Calculated properties

formula & space group & system & experiment & functional & remark & result \\
\hline
hafnium tin platinum selenide (HfSnPt$_3$Se$_{10}$) & P3m1 & - & - & MS-PBEl & doubtful: it includes the strain energy of another functional's geometry & formation energy from the elements -0.53 eV atom⁻¹ \\
La4Ru4AlGa & C2 & - & - & HSE06 & - & mean atomic volume 22.0 Å³ per atom \\
LuScH2Br4 & P-6, no. 174 & - & - & vdW-DF-cx & doubtful: it includes the strain energy of another functional's geometry & ΔE relative to the P$\bar{6}$m2 configuration -1.825 meV atom⁻¹ \\
Ba-Mg-Au compound Ba$_6$MgAu & I4/mmm & - & - & WC & - & D(E) averaged from about 0.2 eV below to about 0.2 eV above E$_F$ 1.212 states/eV per atom \\
tin & R$\bar{3}$m & - & Sn (A5, I41/amd): density 7.3 g/cm³ (298 K) & r2SCAN & - & ρ$_{calc}$ 7.255 g/cc; average nearest-neighbor distance 3.316 Å; lattice parameter a 3.416 Å; lattice constant c 24.20 Å; average nearest-neighbor distance at the 12-coordinate Sn site 3.375 Å \\
V5MoFe4 & P4/mmm & - & - & PBEsol & - & ρ$_{calc}$ 7.959 g/cc; average nearest-neighbor distance 2.488 Å; lattice parameter a 2.910 Å; average nearest-neighbor distance at the 8-coordinate Mo site 2.561 Å \\
C$_{24}$H$_{10}$F$_{24}$N$_{10}$Rh$_2$ & P$\bar{1}$ & - & - & DD-r2SCANH & - & calculated E$_g$ (direct) 6.893 eV \\
Ba$_4$SiI$_4$ & C2/m & - & - & PBEsol & - & mean atomic volume 46.3 Å³ per atom \\
Sn4Zn4Te3Se5 & Cmm2 & Cmm2 order with 58% unlike pairs & - & BEEF-vdW & doubtful: it includes the strain energy of another functional's geometry & formation energy from the elements -0.37 eV atom⁻¹ \\
Mo$_2$WSe$_4$Te$_2$ & P3m1 & +1.2% uniaxial strain parallel to [11$\bar{2}$0] & - & HSE06+D3 & - & calculated band-gap energy 0.83 eV \\
zirconium aluminum gallium nitride (Zr$_6$AlGaN$_2$) & Amm2 & - & - & r2SCAN & - & calculated band-gap energy 0.00 eV \\
CoFe5 & Amm2 & +2.4% uniaxial strain along [100] & - & LDA & - & magnetic moment per atom 0.02 μB/atom \\
AsAlNSb & P3m1 & keeping the InAlNSb lattice & - & BEEF-vdW & - & D(E) averaged from about 0.2 eV below to about 0.2 eV above E$_F$ 0.325 states/eV per atom \\
double perovskite strontium yttrium tantalate & - & - & volume 14.04 Å³/atom (293 K, diffraction) & PBEsol & - & mean atomic volume 13.9 Å³ per atom \\
α-lead(II) oxide & P4/nmm & [100]–[001] shear strain: +4.5% & unstrained PbO (litharge (α, tetragonal), P4/nmm): band gap 1.9 eV & TASK & - & calculated band-gap energy 2.43 eV \\
Ta-Ti compound TaTi$_2$ & Fd$\bar{3}$m & - & - & PBEsol & - & D(E) averaged from about 0.2 eV below to about 0.2 eV above E$_F$ 1.822 states/eV per atom; spin polarisation in the vicinity of the Fermi level 5.88 %; maximum site-projected spin moment 0.493 μ_B \\